Calculated properties

With DFT (r2SCAN), we obtain for kotulskite (palladium monotelluride) a Drude plasma frequency in the a direction of 5.1 eV and a c-axis plasma frequency of 6.7 eV.
Calculations on electron carriers in LiH4IO6·H2O (P-1) with HSE06+SOC yield a S (900 K, doping 1e+18 cm⁻³) of -608 uV/K, a S (900 K, doping 1e+19 cm⁻³) of -410 uV/K, a S (900 K, doping 1e+20 cm⁻³) of -219 uV/K and a S (900 K, doping 1e+21 cm⁻³) of -65 uV/K.
With HSE06+SOC, we obtain for barium monosilicide (Cmcm) a S (undoped, 300 K) of -3 uV/K, a S (undoped, 600 K) of -2 uV/K and a S (undoped, 900 K) of -4 uV/K.
Calculations on Ba4YbRu3O12 (Cm) (temperature: 600 K) with DFT (r2SCAN) yield an a-axis lattice thermal conductivity of a single 100 nm grain of 1.1 W/m-K, a lattice contribution to the thermal conductivity along b within one grain of size 100 nm of 1.1 W/m-K and a lattice thermal conductivity along the c axis within a single 100 nm grain of 1.2 W/m-K.
With DFT (r2SCAN), we obtain for alpha-dicerium trisulfide (temperature: 300 K) a lattice component of thermal conductivity (κ_l) of 2.4 W/m-K, an isotope-pure lattice thermal conductivity (LTC) of 2.4 W/m-K, a lattice contribution to the thermal conductivity with 100 nm grains of 1.8 W/m-K, a phonon thermal diffusivity D_ph of 1.5 mm²/s, a constant-volume volumetric heat capacity ρc_v of 1.60 MJ/(m³ K) and a heat-capacity-weighted relative anharmonic linewidth (% of phonon frequency) of 2.0. Experiment gives Ce2S3 (phase not stated) a thermal conductivity of 3.49 W/(m K) (293 K).
With r2SCAN+rVV10, we obtain for Cs2CuNbSe4 (Fddd) a V/N of 32.9 Å^3/atom. In the lab, it shows a volume of 33.39 Å³/atom (293 K, diffraction).
With DFT (r2SCAN), we obtain for high-temperature hexagonal barium monoaluminate a highest polar LO phonon frequency of 980 1/cm.
Calculations on Cs2PdCl4 (P4/mmm) with r2SCAN+rVV10 and r2SCAN yield a Frohlich constant for electrons of 6.55 and an effective LO phonon energy ħω_LO of 14 meV.